Calculated properties

We ran TM on HfTi4W5 (space group P4/mmm) and found that its N(E) within ~0.2 eV of E_F is 1.560 states/eV per atom.
We ran HSE06 hybrid DFT on tetragonal URhSn5 (space group No. 123) and found that its enthalpy of formation is -0.36 eV atom⁻¹.
We ran r2SCAN+D3(BJ) on monoclinic C2N4O4S3 (space group No. 15) (external pressure of 3 GPa) and found that its reciprocal of the direction-averaged inverse hole effective mass is 2.087 m_0.
When monoclinic LuAgSSe (space group No. 12) is calculated with r2SCAN meta-GGA, the reciprocal of the direction-averaged inverse hole effective mass is 0.384 m_0.
We ran LAK on monoclinic Al2SSeTe (space group No. 8) (remark: doubtful: it includes the strain energy of another functional's geometry) and found that its enthalpy of formation is -0.85 eV atom⁻¹.
We ran HSE06 hybrid DFT on Ca2Sc2O5 (space group P4/mmm) and found that its calculated E_g (direct) is 3.833 eV.
We ran r2SCAN meta-GGA on triclinic ordered Hf0.5Ti0.5ZrO (space group No. 1) (external pressure of 4.5 GPa) and found that its unit-cell parameter a is 5.963 Å, its b-axis length is 5.966 Å, its c-axis length is 6.314 Å, its calculated density is 8.374 g cm⁻³, its ⟨d_NN⟩ is 2.220 Å and its minimum first-shell distance around Zr is 2.239 Å.
We ran DFT-LDA on rhombohedral Sb4S3 (space group No. 166) (remark: doubtful: it relaxed to a cell whose proportions differ from the given one's by over 8%) and found that its enthalpy of formation is -0.28 eV atom⁻¹.
We ran HSE06 hybrid DFT on rhombohedral Ti3Nb3Pb2 (space group No. 155) (remark: doubtful: it includes the strain energy of another functional's geometry) and found that its enthalpy of formation is -0.08 eV atom⁻¹.
We ran HSE06 hybrid DFT on monoclinic PbHgSe2 (space group No. 12) (remark: doubtful: it includes the strain energy of another functional's geometry) and found that its enthalpy of formation is -0.34 eV atom⁻¹.
In experiments on NaSbS2 (C2/c), the optical gap is 1.73 eV (at room temperature, by diffuse reflectance, on a powder). We ran WC on NaSbS2 (space group C2/m) and found that its calculated band gap is 0.24 eV.
When C30H20 (space group P-1) is calculated with rVV10 (remark: doubtful), the reciprocal of the direction-averaged inverse hole effective mass is 7.591 m_0.
When tetragonal TiFe2Zn (space group No. 123) is calculated with r2SCAN+rVV10 (remark: doubtful), the net magnetization is 0.77 μB/atom.
We ran GGA-PBEsol on tetragonal KCaTi2O6 (space group No. 123) and found that its enthalpy of formation is -2.80 eV atom⁻¹.
We ran HSE06 hybrid DFT on orthorhombic Fe14AlGe (space group No. 65) and found that its calculated band gap is 0.00 eV.
When tetragonal Mn2PtNiN (space group No. 123) (external pressure of 10 GPa) is calculated with r2SCAN meta-GGA, the v_t (polycrystal) is 3.188 km s⁻¹ and the elastic Debye temperature θ_D is 470.2 K.
When InAlP2 (space group P3m1) is calculated with SCAN, the electron effective mass is 0.35 m_0.
We ran r2SCAN meta-GGA on tetragonal Sr2Ir4InGe3 (space group No. 115) and found that its cell volume per atom is 19.5 Å³/atom.
We ran r2SCAN meta-GGA on monoclinic ordered Hf2.5Ti0.5CN2 (space group No. 12) (+1% (001) biaxial strain) and found that its maximum first-shell bond length around carbon is 2.266 Å and its lattice strain perpendicular to the (001) planes is -0.476 %.
When rhombohedral ordered SnS0.5Se0.5 (space group No. 160) is calculated with rVV10, the compression modulus is 31 GPa.
When Pb2SnZnSe4 (space group P4/mmm) (on the lattice of Pb2SnZnS4) is calculated with r2SCAN meta-GGA, the ⟨d_NN⟩ is 2.742 Å and the average first-shell bond length around the Se site is 2.849 Å.
We ran HSE06 hybrid DFT on monoclinic Sn2H4O2SSe (space group No. 7) and found that its calculated E_g (direct) is 3.438 eV.
When Ni2SnSb (space group P-6m2) (+2.25% biaxial strain in the (11-20) plane) is calculated with PBEsol+DMFT, the calculated band gap is 0.00 eV.
When rhombohedral Ru3PtAl4 (space group No. 166) (+1.5% (0001) biaxial strain) is calculated with r2SCAN meta-GGA, the cell volume per atom is 13.6 Å³/atom.